crystal  space group  case  theory  remark  result  experiment
orthorhombic HfZrN  Cmmm  -  PET-OMat-S (machine-learned potential)  -  atomic volume 16 Å³ per atom  -
CdHgZn2S4  Cm  -3.6% biaxial strain in the (010) plane, other dimensions held  GGA-PBE  -  mh* (harmonic average over directions) 0.349 m_0; total energy per atom referenced to zero strain 28.99 meV atom⁻¹; average of the two in-plane principal stresses (tension taken as positive) -5.721 GPa  -
tetragonal AuI (gold(I) iodide)  P4_2/ncm  -  LDA (VWN)  -  me* 0.48 m_0  -
GaAl2PAs2  P3m1  +1.5% uniaxial strain along [0001], other dimensions held  GGA-PBE  doubtful  total (electronic + ionic) dielectric constant 13  -
monoclinic In3Ga2AlP6  Cm  -  PBE0@PBE  -  calculated band-gap energy 2.3 eV  -
tetragonal Ca2NbSnO6  I4/m  at 2.5 GPa  r²SCAN  -  volume change -1.602 %  -
orthorhombic PbGeO4  Cmmm  -  SevenNet-0+D3(BJ) (machine-learned potential)  doubtful: the cell is unstable against strain in DFT  G_VRH 62.13 GPa; Young's modulus E in the Hill approximation 165.5 GPa; Poisson's ratio (Voigt–Reuss–Hill average) 0.332; vL (polycrystal) 5.546 km/s; polycrystalline shear wave velocity 2.782 km/s; elastic-constant Debye temperature TD 407.4 K  -
SbNbS4  P-6m2  -  PBE+D3(BJ)  -  E_form -0.6 eV per atom  -
Cd4SSe2Te  Pm  +2% biaxial strain in the (001) plane, other dimensions held  GGA-PBEsol  -  average of the two in-plane principal stresses (tension taken as positive) 2.062 GPa  -
trigonal ScTaS2  P-3m1  +4.5% biaxial strain in the (11-20) plane  GGA-PBE  doubtful  near-Fermi-level density of states (DOS, window half-width ≈ 0.2 eV) 0.246 states/eV per atom; mean carrier speed at the Fermi energy 3.155 10⁵ m/s  -
orthorhombic TaNb2N3  Amm2  -1.5% uniaxial strain along [100]  PET-MAD-S 1.6 (machine-learned potential)  -  atomic volume 11 Å³ per atom  -
cubic Sc2Zr2O7  Fd-3m  -  GGA-PBEsol  -  a-axis lattice constant 10.15 Å; density 4.887 g/cm^3; average distance from each atom to its closest neighbor 2.097 Å  -
BaBi2Co2O7  C2  -  r²SCAN  -  magnetization M 0.0 Bohr magnetons per atom  -
monoclinic GaIn3O6  Cm  +0.8% biaxial strain in the (001) plane  GGA-PBE  doubtful  mh* (harmonic average over directions) 1.528 m_0  -
monoclinic W4S3Se5  Pm  +1.2% shear strain between [010] and [001]  r2SCAN+rVV10  -  mh* (harmonic average over directions) 0.711 m_0  -
cubic barium stannate  Pm-3m  -  GGA-PBEsol  doubtful: the gap is so narrow that the bands may be crossed or inverted  calculated minimum direct band gap 0.539 eV  smallest direct gap = 3.5 eV (cubic perovskite, approximate)
HfSnS4  -  freestanding sheet  WC  -  calculated minimum direct band gap 0.957 eV  -
cubic K2NaAlF6 (dipotassium sodium hexafluoroaluminate)  Fm-3m  +2% biaxial strain in the (111) plane, other dimensions held  GGA-PBEsol  -  total (electronic + ionic) dielectric constant 9  -
tetragonal Ti2ZrC3  I4/mmm  -  GGA-PBEsol  doubtful  direction-averaged ωp 2.855 eV; ωp ∥ c 3.009 eV  -
Se  Pbam  -  GGA-PBEsol  doubtful: it includes the strain energy of another functional's geometry  energy per atom referenced to the P3121 structure 93.78 meV atom⁻¹  -
orthorhombic K4ClBr3  Cmmm  on the lattice of Tl4ClBr3  GGA-PBE  -  average distance from each atom to its closest neighbor 3.438 Å; K-site bond length averaged over the 14 nearest neighbours 3.700 Å  -
cubic AlIn3P4  P-43m  on the lattice of AlIn3As4  HSEsol  -  calculated minimum direct band gap 1.022 eV  AlIn3P4 (alloy, P63mc): band gap = 2.05 eV (nanostructure, 300 K, cathodoluminescence)
trigonal Al3BN4  P3m1  -  GW (G₀W₀@PBE)  -  calculated minimum direct band gap 6.089 eV  -
rhombohedral Pb2SSe  R-3m  at 2 GPa  PW91  -  calculated minimum direct band gap 0.358 eV  PbS0.5Se0.5 (alloy, Fm-3m) at ambient pressure: band gap = 0.33 eV (300 K)
Heusler TmAg2In  -  -  GGA-PBEsol  -  incompressibility 76 GPa  -
hexagonal HfLu  P-6m2  on the lattice of HfZr  GGA-PBE  -  average distance from each atom to its closest neighbor 3.165 Å; Lu-site bond length averaged over the 12 nearest neighbours 3.191 Å  -
orthorhombic SnGe2SiO8  Immm  -  rigid-ion Morse (force field)  without LO-TO splitting  highest Γ-point phonon frequency 1001 cm^-1  -
rhombohedral ScBi2FeO6  R3  -0.75% uniaxial strain along [0001]  PET-OMat-S (machine-learned potential)  not the ground state  lowest zone-center optical phonon frequency (negative if imaginary) 82.72 cm^-1  -
tetragonal ScTaO4 (scandium tantalate)  P-4m2  -  BLYP  -  mh* (harmonic average over directions) 1.226 m_0  -
α-quartz germanium dioxide  -  -  GGA-PBE  -  atomic volume 14 Å³ per atom  volume = 13.54 Å³/atom (298 K, diffraction)
Zn2CuGeO4  R3m  -  SevenNet-0 (machine-learned potential)  without LO-TO splitting  highest Γ-point phonon frequency 526 cm^-1  -
hexagonal TiMoSe2S2  P-6m2  on the lattice of WMoSe2S2  PBE+D3(BJ)  -  D(EF) 0.265 states/eV per atom  -